Calculated properties

Crystal & Space group & System & observed & Functional & Remark & Result \\
\hline
MoCo9 & P-6m2 & +1.6% biaxial strain in the (0001) plane, other dimensions held & - & PBEsol & - & electronic DOS in a window of about ±0.2 eV centered on the Fermi energy 0.959 states/eV per atom; degree of spin polarisation around E$_{F}$ -44.50 %; highest spin magnetic moment among all atomic sites 1.702 μ_B; energy relative to the unstrained structure 9.010 meV per atom; half-trace of the in-plane stress tensor (compression negative) 8.209 GPa \\
GeN$_{4}$Si$_{2}$ & Pm & +0.8% uniaxial strain along [100] & - & GFN1-xTB (tight binding) & - & calculated VBM–CBM gap 3.72 eV \\
AsBiGa$_{2}$ & P-4m2 & -0.75% biaxial strain in the (110) plane & - & PBE & - & energy relative to the unstrained structure 0.761 meV per atom; half-trace of the in-plane stress tensor (compression negative) -0.520 GPa \\
CdZnHg2Te4 & P-42m & +1% uniaxial strain along [001] & - & PBEsol & - & avg. transverse strain ε$_{T}$ -0.396 % \\
Cd5Hg3Te8 & Pm & - & - & PET-OMAD-S (machine-learned potential) & - & V/N 34.4 Å³ per atom \\
O$_{8}$Si$_{2}$TaY & I-4m2 & - & - & r2SCAN+rVV10 & doubtful: it includes the strain energy of another functional's geometry & E$_{f}$ -3.31 eV per atom \\
Hf$_{3}$N$_{4}$Ti & Pm-3m & - & - & PBE & - & bulk modulus B 271 GPa \\
AgAuBr$_{2}$O$_{8}$ & R3m & at 3 GPa & - & PBE+D3(BJ) & - & electron effective mass m* 0.43 m₀ \\
cobalt monoboride (CoB) & Pnma & +2% uniaxial strain along [100] & unstrained CoB (Pnma): volume = 7.86 Å³/atom (diffraction) & PET-OMAD-S (machine-learned potential) & - & V/N 7.6 Å³ per atom \\
ScGaN2 & P3m1 & +3% biaxial strain in the (11-20) plane & - & PBE & - & electron effective mass m* 0.20 m₀ \\
N$_{5}$Nb$_{3}$TaV & Cm & -1.2% biaxial strain in the (001) plane & - & r2SCAN & - & V/N 10.3 Å³ per atom \\
Ca$_{4}$O$_{5}$Zn & R-3m & - & - & PBEsol & - & crystallographic density D$_{x}$ 3.988 g/cm3; mean nearest-neighbour distance 2.322 Å; cell parameter a 3.321 Å; c 39.98 Å; average of the 6 shortest interatomic distances from the Ca site 2.363 Å \\
GeO$_{8}$Si$_{2}$Sn & Pm & +1% biaxial strain in the (010) plane & - & rigid-ion Morse (force field) & - & energy relative to the unstrained structure 2.618 meV per atom; half-trace of the in-plane stress tensor (compression negative) 4.321 GPa \\
cubic SrRuO3 & Pm-3m & - & SrRuO3 (perovskite): saturation moment per atom = 0.32 μB (approximate, ground state) & MS2 & - & net spin moment 0.40 Bohr magnetons per atom \\
AlBiO$_{3}$ & R3m & at 7.5 GPa & - & PBEsol & - & V/N 10.6 Å³ per atom \\
scandium orthotantalate (ScTaO$_{4}$) & P-4m2 & - & - & PBE & - & cell parameter a 3.514 Å; c 5.247 Å; crystallographic density D$_{x}$ 7.428 g/cm3; mean nearest-neighbour distance 2.019 Å; shortest Ta nearest-neighbor distance 1.979 Å \\
C$_{3}$GePb$_{4}$ & P-4m2 & - & - & r2SCAN & - & V/N 21.8 Å³ per atom \\
IScSe$_{2}$Sn & I-4m2 & +1% uniaxial strain along [001] & - & revPBE & - & calculated smallest direct gap 0.821 eV \\
hexagonal-diamond Ge & P63/mmc & +0.5% uniaxial strain along [11-20] & - & PBEsol & - & avg. transverse strain ε$_{T}$ -0.101 % \\
Sc2LuAlO6 & P-6m2 & - & - & PBEsol & - & harmonic mean of the directional hole effective masses 1.127 m₀ \\
HfPtSi & Pnma & - & - & PBEsol & - & longest Si–neighbour distance in the first coordination sphere 2.819 Å \\
O$_{6}$Sr$_{2}$TiZr & I4/m & -0.75% biaxial strain in the (001) plane & - & MACE-MPA-0 (machine-learned potential) & - & energy relative to the unstrained structure 1.304 meV per atom; half-trace of the in-plane stress tensor (compression negative) -2.110 GPa \\
Mo$_{3}$S$_{4}$Se$_{4}$W & Pm & -2% biaxial strain in the (001) plane & - & PET-OMAD-S+D3(BJ) (machine-learned potential) & - & energy relative to the unstrained structure 12.05 meV per atom; half-trace of the in-plane stress tensor (compression negative) -5.657 GPa \\
TiReS$_{2}$Se$_{2}$ & P$\bar{6}$m2, hexagonal & - & - & PBE+D3(BJ) & - & electronic DOS in a window of about ±0.2 eV centered on the Fermi energy 0.682 states/eV per atom; degree of spin polarisation around E$_{F}$ 51.19 %; highest spin magnetic moment among all atomic sites 0.328 μ_B \\
Br$_{6}$Cs$_{2}$PbSn & P4/mmm & P4/mmm order with 33% unlike pairs & - & r2SCAN & - & V/N 40.8 Å³ per atom \\
CoCsF$_{5}$Mn & Imma & - & - & PBE+U & - & E$_{f}$ -2.72 eV per atom \\
γ-MoC & P-6m2 & -0.5% uniaxial strain along [0001] & - & MACE-MPA-0 (machine-learned potential) & - & V/N 10.3 Å³ per atom \\
HgMgTe$_{4}$Zn$_{2}$ & P-4m2 & -0.75% uniaxial strain along [100] & - & r2SCAN & without LO-TO splitting & ω$_{max}$(Γ) 285 1/cm \\
PtRh3CuAl3 & P4mm & - & - & PBE & - & electronic DOS in a window of about ±0.2 eV centered on the Fermi energy 0.238 states/eV per atom \\
Hf4ZrTa5Si6 & P3 & +1.2% biaxial strain in the (0001) plane & - & PBEsol & - & V/N 17.3 Å³ per atom \\
MnNSbSn & P3m1 & - & - & MACE-MPA-0 (machine-learned potential) & - & Hill shear modulus 8.12 GPa; Young's modulus (Voigt–Reuss–Hill average) 23.06 GPa; elastic tensor component C$_{11}$ 65.36 GPa; elastic tensor component C$_{12}$ 41.88 GPa; elastic tensor component C$_{13}$ 37.66 GPa; elastic tensor component C$_{33}$ 62.30 GPa \\
HfO$_{4}$Sn & Cmmm & - & - & LAK & - & calculated smallest direct gap 3.321 eV \\